DFT results

formula  symmetry  system  theory  remark  result  measured
InZr2Ti  P4/mmm  -  WC  -  atomic volume 20.6 Å^3/atom  -
Sc2Ru4ZnGa  P4/mmm  -  HSE06  -  calculated band gap 0.00 eV  -
Ta3W2V  P4/mmm  -  r²SCAN  -  c-axis resistivity–mean free path product 8.337 10⁻¹⁶ Ω m²  -
PbSnSTe  P21/m  -  PBE0-1/3+SOC  -  calculated band gap 1.70 eV  -
Sr2AgGa  Amm2  -  r²SCAN  -  mean density of states in a window of roughly ±0.2 eV centred on EF 0.776 states/eV per atom; Fermi velocity averaged over the Fermi surface 4.172 10⁵ m/s; polarization-averaged intraband plasma energy 3.942 eV; mean ρ0 × λ over crystal directions 16.31 10⁻¹⁶ Ω m²  -
CsSbI6  R-3m  -  r²SCAN  -  atomic volume 45.4 Å^3/atom  -
RbCl2  I4/mmm  -  PBEsol  without LO-TO splitting  highest optical phonon frequency at Γ 359 cm^-1  -
BiRhI6  C2  -  HSE06+D3(BJ)  -  atomic volume 35.9 Å^3/atom  -
ScIn2GaO6  P-6m2  -  PET-OMat-S (machine-learned potential)  -  isotropic shear modulus μ (Hill approximation) 64.71 GPa; VRH Young's modulus 170.8 GPa; c11 246.4 GPa; c12 141.8 GPa; c13 101.3 GPa; c33 240.8 GPa  -
RbK2TlBr4  P2/m  (001)-plane biaxial strain: +3.6%, cell clamped out of plane  r²SCAN  -  frequency of the lowest Γ-point optical mode (negative values denote imaginary frequencies) 27.05 cm^-1; mean electronic dielectric constant ε∞ 2.722; isotropically averaged refractive index n(λ → ∞) 1.650  -
rubidium hexafluorobromate  R-3m  (10-10) in-plane biaxial strain of +1.5%  PET-OMat-S (machine-learned potential)  without LO-TO splitting  highest optical phonon frequency at Γ 536 cm^-1  unstrained RbBrF6 (R-3): highest zone-centre phonon 564 cm⁻¹ (powder, Raman spectroscopy at room temperature)
zirconium disulfide  P6_3mc  (0001) in-plane biaxial strain of -3%  r²SCAN+D3(BJ)  -  atomic volume 21.9 Å^3/atom  -
W8NbMo  P-1  -  BEEF-vdW  -  ΔHf -0.03 eV atom⁻¹  -
YRh2PtB  P4/mmm  -  r²SCAN  doubtful  intrinsic resistivity at 300 K 14.5 μΩ-cm  -
sodium carbonate  P6_3/mcm  -  HSE06  -  atomic volume 11.0 Å^3/atom  Na2CO3 (C2/m): volume 11.56 Å³/atom (295 K, diffraction)
Sb3S2  I4/mmm  -  HSE06  -  calculated band gap 0.00 eV  -
HgSbAs  R3m  -  HSE06  -  calculated band gap 0.00 eV  -
BeZnTe2  I-42d  -  WC  -  calculated band gap 2.09 eV  -
MgCdPb2P4  I-4  -  HSE06  -  atomic volume 26.6 Å^3/atom  -
CaMn2As2  P2_1/m  -  MS0  -  net magnetization 1.25 Bohr magnetons per atom  -
CdLa3O  Pm-3m  +2% uniaxial strain parallel to [110]  optB88-vdW  doubtful  mean density of states in a window of roughly ±0.2 eV centred on EF 0.693 states/eV per atom  -
MoNiSn  P6_3/mmc  -  r²SCAN-L  -  mean density of states in a window of roughly ±0.2 eV centred on EF 1.219 states/eV per atom  -
Mg2GeO4  Cmc21  on the lattice of Mg2SiO4  DD-PBE0+SOC  -  calculated band gap 7.40 eV  Mg2GeO4 (spinel, Fd-3m): optical gap 5.1 eV (film, spectroscopic ellipsometry)
Sc2AlGaW2O12  P-3  -  HSE06  -  calculated lowest direct bandgap 4.133 eV  -